Calculated properties

With r2SCAN+rVV10, we obtain for MgCd2Cl6 (C2/m) a mean electron effective mass of 0.42 electron masses.
With HSE06, we obtain for AgH4Li3Se4 (P2) (with the lattice vectors of NaLi3H4Se4) a theoretical smallest direct gap of 3.307 eV.
Calculations on Al4Co5NiTi2 (I4/mmm) ([001] axis strained uniaxially by +0.5%) with PBEsol yield a density of states within about 0.4 eV of the Fermi level of 0.689 states/eV per atom, an energy relative to the unstrained cell of 0.259 meV/atom and a uniaxial stress, positive in tension of 0.738 GPa.
Calculations on As2CdK4 (R-3m) with LAK (remark: doubtful: it includes the strain energy of another functional's geometry) yield a formation energy of -0.54 eV per atom.
With LDA, we obtain for Bi3In2Sb (P-6m2) (remark: doubtful: the k-mesh, or the interpolation on it, may be too coarse) a volume of 28.6 Å³ per atom.
With r2SCAN, we obtain for Pt3CoGe4 (Pm) a bulk modulus of 166 GPa.
With SevenNet-0 (machine-learned potential), we obtain for Pt2AgCu4 (R3m) (remark: without LO-TO splitting) a highest zone-center phonon frequency of 267 cm⁻¹.
Calculations on VSnS3Se (Ima2) with r2SCAN yield a density of states within about 0.4 eV of the Fermi level of 0.458 states/eV per atom, a spin polarisation near the Fermi level of 67.02 % and a largest spin moment on one atom of 1.260 μB.
With PBEsol, we obtain for Cs4O5W (I4) a lowest optical phonon at the zone centre (negative if imaginary) of -67.43 cm⁻¹, a mean electronic relative permittivity of 3.458, a long-wavelength refractive index (mean over directions) of 1.859 and a birefringence (extraordinary less ordinary index) of -0.118.
With r2SCAN, we obtain for GaInNd2 (P4/mmm) a net magnetic moment of 1.96 μB per atom.
Calculations on MgPbSnTe3 (C2/m) (ordered C2 structure with 57% unlike-atom pairs) with rVV10 (remark: doubtful: it includes the strain energy of another functional's geometry) yield a formation energy of -0.47 eV per atom.
Calculations on Ag2CoNi3 (P3m1) with EAM (force field) yield a bulk modulus of 123 GPa.
With MACE-MPA-0 (machine-learned potential), we obtain for Re2U (P6_3/mmc) (under uniaxial strain of +3% in the [0001] direction, other dimensions fixed) an energy relative to the unstrained cell of 16.72 meV/atom and a uniaxial stress, positive in tension of 9.204 GPa.
With PBEsol, we obtain for NaO6RbTa2 (Amm2) (remark: doubtful) a mean electron effective mass of 0.39 electron masses.
Calculations on MnNb7 (I4/mmm) with PBEsol+DMFT yield a largest lasting moment of a d shell in the paramagnet of 0.484 μB, a largest instantaneous moment of a d shell of 2.127 μB and a mass enhancement of the quasiparticles of 1.185.
Calculations on lithium gallium nitride (Li3GaN2) (Ia-3) (-3% biaxial strain parallel to (110)) with r2SCAN yield a lowest optical phonon at the zone centre (negative if imaginary) of 159.3 cm⁻¹, a mean electronic relative permittivity of 4.662 and a long-wavelength refractive index (mean over directions) of 2.159.
Calculations on Al4NiRhTi2 (Imm2) with r2SCAN yield a density of states within about 0.4 eV of the Fermi level of 0.629 states/eV per atom.
Calculations on MoNb7 (P4/mmm) with r2SCAN yield a lattice constant a of 3.274 Å, a lattice constant c of 13.17 Å, a density of 8.776 g/cm³, a mean distance to the nearest neighbour of 2.824 Å, a shortest distance from Nb to its first shell of neighbours of 2.798 Å and a longest distance from Nb to its first shell of neighbours of 3.346 Å.
Calculations on baddeleyite-type NOTa with HSE06 yield a lattice constant a of 4.966 Å, a lattice constant b of 5.027 Å, a lattice constant c of 5.170 Å, a density of 11.02 g/cm³, a mean distance to the nearest neighbour of 2.022 Å and a β of the conventional cell of 99.72 °. Experiment gives NOTa (P21/c) a = 4.967, b = 5.035, c = 5.183 Å (baddeleyite (monoclinic), 300 K, powder XRD, on the paper's own axes).
With TASK, we obtain for HgPb5SeTe5 (P3m1) a hole mass (harmonic mean over directions) of 0.856 m_e.
With r2SCAN, we obtain for FeMg2N4Ta (P2/m) (remark: not the ground state) a density of states within about 0.4 eV of the Fermi level of 0.402 states/eV per atom and a largest spin moment on one atom of 2.917 μB.
With HSE06, we obtain for FeNiPt2 (Imm2) a theoretical band gap of 0.00 eV.
With PET-OMat-S (machine-learned potential), we obtain for InIrMgNi (F-43m) a bulk modulus of 135 GPa.
With PET-OMat-S (machine-learned potential), we obtain for chalcopyrite cadmium tin diarsenide (+3% biaxial strain parallel to (001)) an energy relative to the unstrained cell of 9.477 meV/atom and a mean in-plane stress, positive in tension of 1.782 GPa.